Computed values

FeTcTi2 (Fm-3m); r2SCAN; density 7.43 g/cm³; energy above competing phases 6 meV/atom; cohesive energy 5.45 eV/atom; states at Fermi level 0.47 per eV per atom
Ti10O13N3 (Cm); r²SCAN, from the optical spectrum; plasma energy of the free electrons 2.56 eV
Cr12Cs5Ni8O48Tl3 (R3), temperature: 300; Boltzmann equation in r²SCAN+U; mean width of the phonons, as a share of their frequency, in r2SCAN+U at 300 K 6.2 %; share of the lattice thermal conductivity that is tunnelling between modes in r2SCAN+U at 300 K 71 %
Mg7N6Si (Ibam); Boltzmann equation in r²SCAN; share of the lattice thermal conductivity that is tunnelling between modes at 300 K by the Boltzmann equation in r2SCAN 10.67 %; ratio of the best direction's lattice thermal conductivity to the worst's at 300 K by the Boltzmann equation in r2SCAN 1.22; lattice thermal conductivity in its worst direction at 300 K by the Boltzmann equation in r2SCAN 7.33 W/(m K); mean width of the phonons, as a share of their frequency, at 300 K by the Boltzmann equation in r2SCAN 1.89 %; mean lattice thermal conductivity in r2SCAN at 300 K 8.4 W/(m K)
AgAl3Cs2Te6 (C2/c), temperature: 300; Boltzmann equation in r²SCAN; mean lattice thermal conductivity at 300 K by the Boltzmann equation in r2SCAN 0.47 W/(m K); lattice thermal conductivity in its worst direction at 300 K by the Boltzmann equation in r2SCAN 0.25 W/(m K); ratio of the best direction's lattice thermal conductivity to the worst's at 300 K by the Boltzmann equation in r2SCAN 2.40; mean width of the phonons, as a share of their frequency, in r2SCAN at 300 K 2.5 %; share of the lattice thermal conductivity that is tunnelling between modes in r2SCAN at 300 K 26 %
Au6Pd4Po4Te7 (C2/m), without spin polarization; r²SCAN+rVV10; energy of formation -0.09 eV per atom
wurtzite MgTe; DD-r²SCANH with spin-orbit coupling; theoretical band gap 3.91 eV [expt.: band gap = 3.49 eV (β, wurtzite, direct)]
Mg4BeSi10O25 (P2/c); r2SCAN; electronic permittivity 2.46; lowest optical vibration at Γ 42 cm⁻¹; highest vibration at Γ, with the longitudinal shift 1280 cm⁻¹
B6HfSc2 (R-3m); r²SCAN+rVV10; density 6.19 g/cm³; energy above competing phases 5 meV/atom; cohesive energy 6.87 eV/atom; states at Fermi level 0.23 per eV per atom
AgLaO6Ti2 (Pc), (11-2)-oriented surface; r2SCAN; surface energy 1.13 J/m²
Al6SiTe3O20 (Cmmm); HSE06; theoretical band gap 3.72 eV
GaO4V (C2/m); r²SCANh; theoretical band gap 3.47 eV
MoZn7 (Fm-3m); r2SCAN; resistivity at 300 K of a square wire 8 nm wide in r2SCAN 41.4 μΩ cm
TcZr8 (C2/m), (100)-oriented surface; r2SCAN; surface energy 1.60 J/m²
GeMo2Tc (P42/mmc), (111)-oriented surface; PBEsol; work function 4.34 eV
BaCd2Li3Sb4Y (P21/m); r2SCAN; net moment 0.00 μB per atom
Pd6YZr (P63/mmc); r2SCAN; net moment 0.00 μB per atom
ordered CdGe0.5Si0.5P2 (I-4); DD-r²SCANH with spin-orbit coupling; theoretical band gap 2.10 eV
C15b CaMgNi4; r2SCAN; shear modulus 56 GPa; Young's modulus 145 GPa
AuCu2Se4V (P-42m), temperature: 600, bands: hse06, carriers: holes, doping: 19; r²SCAN's bands fitted to HSE06's (with spin-orbit coupling); band gap of the bands used, in HSE06 with spin-orbit coupling 1.35 eV
O8Si3Th (C2/m); r2SCAN; shear modulus 83 GPa; Young's modulus 206 GPa
sulvanite-type Cu3TaTe4, (111)-oriented surface; r2SCAN (remark: may be polar); surface energy 0.60 J/m²
LiCuFeSnS4 (I-4); r²SCAN+U; density 3.74 g/cm³
W5NiIr4 (P21/m); r2SCAN; net moment 0.00 μB per atom
MoNbO4 (P212121); r²SCAN+U; density 5.58 g/cm³; energy above competing phases 72 meV/atom
beta-AgBiSe2; r²SCAN+rVV10; shear modulus 22 GPa; Young's modulus 60 GPa
Sc6GeSe5 (C2/m); r2SCAN; phonon-limited resistivity at 300 K along the best direction in r2SCAN 27.55 μΩ cm
Li2Cd3GeTe4S2 (P1); r2SCAN; density 4.86 g/cm³; energy above competing phases 58 meV/atom; cohesive energy 2.79 eV/atom
Cs2BaIr (Cmcm), (001) surface; r²SCAN+rVV10; work function 1.93 eV
Nb2ReRu (Fm-3m); anisotropic Eliashberg theory in r²SCAN; superconducting temperature by anisotropic Eliashberg theory in r2SCAN 13.3 K
cubic In2O3; HSE06; theoretical least direct gap 2.60 eV; theoretical band gap with spin-orbit coupling 2.59 eV [expt.: band gap = 2.9 eV (cubic bixbyite), band gap = 2.61 eV (indirect)]
SSeW (P-6m2), carriers: electrons; full matrix elements in PBEsol, on HSE06's bands; electron mobility from full matrix elements 300 cm²/(V s)